Computed values

| Crystal | Symmetry | System | Theory | Result | expt. |
|---|---|---|---|---|---|
| Ga2AlAs2P | Imm2 | - | DFT-PBEsol | theoretical smallest direct gap 1.271 eV | - |
| orthorhombic Be4HgS3Se2 | Imm2 | - | DFT (r2SCAN) | theoretical smallest direct gap 2.256 eV | - |
| cubic CO2 | Pa-3 | pressure: 6 GPa | DD-RSH-CAM | theoretical smallest direct gap 12.40 eV | - |
| As5P | - | two-dimensional crystal | hybrid DFT (HSE06) | theoretical smallest direct gap 0.787 eV | - |
| ilmenite-type ZnGeO3 | - | - | hybrid DFT (HSE06) | theoretical smallest direct gap 4.604 eV; harmonic mean of the directional hole effective masses 1.991 m_e | - |
| trigonal Al2In2STe3 | P3m1 | biaxially strained by -1% in the (0001) plane | r2SCANh | theoretical smallest direct gap 1.495 eV | - |
| Sr2Cu2ZnO2Se2 | I4/mmm | - | GAM | theoretical smallest direct gap 0.531 eV | band gap 2.16 eV (powder, diffuse reflectance) |
| alpha-PbF2 | - | - | evGW@r2SCAN | theoretical smallest direct gap 7.333 eV | PbF2 (CaF2 type, Fm-3m): band gap 5.0 eV (approximate) |
| monoclinic C18H8N4O2 | C2/m | +2% [100] uniaxial strain | DFT (LDA) | theoretical smallest direct gap 1.280 eV | - |
| beta-tetrathiafulvalene (C6H4S4) | - | pressure: 1 GPa | HSE12 | theoretical smallest direct gap 2.864 eV; harmonic mean of the directional hole effective masses 1.964 m_e | - |
| orthorhombic CuBiBaS3 | Cmcm | - | B1WC | theoretical smallest direct gap 2.554 eV | - |
| rhombohedral GeI3 | R-3 | biaxially strained by +1.5% in the (10-10) plane | HSE06+D3 | theoretical smallest direct gap 3.010 eV; strain energy per atom 0.371 meV atom⁻¹; average in-plane stress (tensile positive) 0.109 GPa | - |
| triclinic C6H16O4P2 | P-1 | - | HSE06+D3 | theoretical smallest direct gap 5.470 eV | - |
| wurtzite-kesterite ZnAg2SiS4 | - | - | r2SCANh | theoretical smallest direct gap 3.035 eV | optical gap 3.28 eV |
| monoclinic Ga4In2TeS3Se2 | Cm | [010]–[001] shear strain: +1.5% | HSE06+D3 | theoretical smallest direct gap 1.979 eV; strain energy per atom 0.213 meV atom⁻¹; stress in shear 0.154 GPa | - |
| monoclinic InSe | C2/m | biaxially strained by -1% in the (100) plane | HSE06+D3 | theoretical smallest direct gap 2.092 eV; strain energy per atom 0.842 meV atom⁻¹; average in-plane stress (tensile positive) -0.465 GPa | unstrained InSe (hexagonal layered): smallest direct gap 1.4 eV |
| rhombohedral CdAlBSnO6 | R3 | - | r2SCANh | theoretical smallest direct gap 3.624 eV | - |
| MoO3-II | P21/m | -0.5% biaxial strain in the (001) plane | hybrid DFT (HSE06) | theoretical smallest direct gap 4.073 eV; 50th-percentile optical transition energy 7.125 eV | MoO3 (orthorhombic alpha-MoO3, Pnma): smallest direct gap 3.2 eV (nanostructure, diffuse reflectance spectroscopy) |
| tetragonal CaBa2Se2F2 | P-4m2 | - | hybrid DFT (HSE06) | theoretical smallest direct gap 3.744 eV | - |
| cubic Ru2TiSi | Fm-3m | ε = +1% along [110], all other strain components zero | LAK | theoretical smallest direct gap 0.754 eV | - |
| Sr2TeI2 | R-3m | - | DFT (LDA) | theoretical smallest direct gap 3.089 eV | - |
| rhombohedral AgSr2O2I | R-3m | - | HSEsol | theoretical smallest direct gap 3.813 eV | - |
| monoclinic C6H6N2O4S | Cc | - | HSE06+D3 | theoretical smallest direct gap 3.929 eV | - |
| BiSc3O6 | R-3 | on the lattice of YSc3O6 | hybrid DFT (HSE06) | theoretical smallest direct gap 4.112 eV; 50th-percentile optical transition energy 8.899 eV | - |
| orthorhombic AuRbSe | Cmcm | biaxially strained by -2% in the (001) plane | DFT-PBEsol | theoretical smallest direct gap 1.963 eV | - |
| InAl4P2As3 | Imm2 | - | vdW-DF | theoretical smallest direct gap 1.216 eV | - |
| tetragonal Cr2HgO4 | I4_1/amd | biaxially strained by -3% in the (100) plane | GW (G0W0 from r2SCAN) | theoretical smallest direct gap 2.029 eV | - |
| tetragonal Ga5H9 | I4mm | - | rev-vdW-DF2 | theoretical smallest direct gap 2.279 eV | - |
| Al2B3P4As | R3m | -3% biaxial strain in the (0001) plane, other dimensions held | hybrid DFT (HSE06) | theoretical smallest direct gap 2.200 eV | - |
| orthorhombic HgCu2GeS2Se2 | Fmm2 | - | DFT (r2SCAN) | theoretical smallest direct gap 0.217 eV | - |
| PbCuSeF | P4/nmm | - | DD-r2SCANH | theoretical smallest direct gap 1.896 eV | - |
| monoclinic Zn4TeSSe2 | Cm | - | DFT (r2SCAN) | theoretical smallest direct gap 1.407 eV | - |